Measurements on CdS (F-43m) find a volume of 24.81 Å³/atom (diffraction). CdS (P4₂/mnm, no. 136) was studied in PET-MAD-S 1.6 (machine-learned potential), where its cell volume per atom equals 26.5 Å3/atom.
Ba₂AuP (R3m, no. 160) was studied in PET-OMAD-S (machine-learned potential), where its cell volume per atom equals 35.1 Å3/atom.
Within DFT (LDA), Hf₄PbGeAs₆ (I-42m, no. 121) is found to have a ΔHf of -0.64 eV/atom.
AgCuAl₂ (Cmme, no. 67) was studied in DFT-PBEsol, where its bulk modulus K equals 112 GPa.